Simulation summary

compound; space group; case; measured; method; remark; result
Sn3GeO4; Cm; +2% uniaxial strain along [001], other dimensions held; -; rev-vdW-DF2; -; "energy relative to the unstrained cell 0.377 meV/atom; uniaxial stress, positive in tension 0.628 GPa"
ThGe2; I41/amd; -0.75% biaxial strain in the (001) plane; -; DFT-PBEsol; -; "density of states within about 0.2 eV of the Fermi level 0.543 states/eV per atom; energy relative to the unstrained cell 0.932 meV/atom; mean in-plane stress, positive in tension -1.010 GPa"
Sr2SbNbO6; P4/mmm; -; -; SevenNet-0 (machine-learned potential); -; volume 15 Å³/atom
W5MoN6; Imm2; -; -; PET-OMAD-S (machine-learned potential); -; "shear modulus (Hill average) 115.9 GPa; Young's modulus (Hill average) 313.4 GPa; Poisson's ratio (Hill average) 0.352; longitudinal speed of sound in a polycrystal 5.802 km/s; transverse speed of sound in a polycrystal 2.769 km/s; elastic Debye temperature 429.4 K"
In4P3Cl3; P-1; +2% biaxial strain in the (001) plane; -; PBE+D3(BJ); -; "longest distance from Cl to its first shell of neighbours 2.912 Å; strain normal to the (001) plane -1.160 %"
GeSi5N8; Pm; -2% uniaxial strain along [100]; -; GFN1-xTB (tight binding); -; "hole mass (harmonic mean over directions) 1.867 m_e; energy relative to the unstrained cell 2.847 meV/atom; uniaxial stress, positive in tension -3.863 GPa"
In3AlP4; Amm2; +1% uniaxial strain along [010]; -; DFT-PBE; -; "hole mass (harmonic mean over directions) 0.174 m_e; energy relative to the unstrained cell 0.695 meV/atom; uniaxial stress, positive in tension 0.902 GPa"
SnCdO2; P4mm; at 1 GPa; -; vdW-DF-cx; doubtful: the average over energy may be far from the value at the Fermi level itself, and can even change the other way; density of states within about 0.4 eV of the Fermi level 0.304 states/eV per atom
ε-Bi2O3; -; -1% biaxial strain in the (100) plane; unstrained Bi2O3 (β, tetragonal, P-421c): band gap = 2.58 eV; HSE06@PBE; -; theoretical smallest direct gap 3.270 eV
cubic Ag2O; Pn-3m; -; highest zone-centre phonon = 540 cm⁻¹ (powder, 300 K, far-infrared absorption); DFT (LDA); without LO-TO splitting; highest zone-center phonon 603 cm-1
In3Ga2P4As; Imm2; -; -; DFT-PBEsol; -; volume 24 Å³/atom
TiGeSi; F222; -0.5% biaxial strain in the (001) plane; -; DFT-PBE; -; theoretical band gap 0.0 eV